Formula & Space group & Case & Functional & Remark & Result & experiment \\
\hline
monoclinic Pb3ZrTi2O9 & Pm, no. 6 & biaxial ε∥ = +2.25%, (001) plane & HSE03 & - & calculated band gap 3.10 eV & - \\
Li5SbO5 & C2/m & -3% uniaxial strain along [001] & DFT-PBE & - & volume 10.1 Å³/atom & unstrained Li5SbO5 (C2/m): volume 9.64 Å³/atom (diffraction) \\
hexagonal ScMg2Se3F & P-6m2, no. 187 & +3% biaxial (0001) strain at constant perpendicular cell length & DFT-PBE & - & energy relative to the unstrained cell 18.27 meV/atom; mean in-plane stress, positive in tension 4.989 GPa & - \\
S2SiO6 & P21/c & on the lattice of Se2SiO6 & HSE06@PBE & - & calculated smallest direct gap 6.869 eV & - \\
hexagonal NaSrP & P-62m, no. 189 & biaxial ε∥ = +1%, (0001) plane & HSE06@PBE & - & calculated smallest direct gap 1.868 eV & - \\
La2BiAlO6 & R-3 & - & DFT-PBE & - & formation energy -2.70 eV/atom & - \\
tetragonal HfNi12Ga3 & P4/mmm, no. 123 & biaxial ε∥ = +2%, (001) plane & DFT (LDA) & - & volume 11.1 Å³/atom & - \\
InN & - & - & revPBE & - & volume 16.4 Å³/atom & volume 15.39 Å³/atom (diffraction) \\
tetragonal HfZrSe4 & P-4m2, no. 115 & - & GW (G0W0 from PBE) & - & calculated smallest direct gap 0.837 eV & - \\
monoclinic AgCrTiS4 & P2/m, no. 10 & with the lattice vectors of AgCrHfS4 & DFT-PBE & doubtful & density of states within about 0.2 eV of the Fermi level 0.065 states/eV per atom; spin polarisation near the Fermi level 28.14 % & - \\
tetragonal Au2InSn & P4/mmm, no. 123 & - & PET-OMat-S (machine-learned potential) & doubtful: it relaxed to a cell whose proportions differ from the given one's by over 8% & formation energy -0.09 eV/atom & - \\
ZnAl2S4 & - & sheet & DFT-PBEsol & - & electron affinity 3.60 eV & - \\
orthorhombic Pb4SSeTe2 & Pmm2, no. 25 & biaxial ε∥ = +1.6%, (001) plane & DFT-PBE & - & volume 32.7 Å³/atom & - \\
AlB3N4 & Pmm2 & at 3 GPa & PBE+D3 & - & calculated band gap 2.29 eV & - \\
K3CoF6 & Fm-3m & +4.5% biaxial strain in the (001) plane & rSCAN & - & magnetic moment 0.40 μB/atom & - \\
Zn4SiGe3N8 & P1 & -1.2% uniaxial strain along [010] & DFT-PBE & - & volume 12.0 Å³/atom & - \\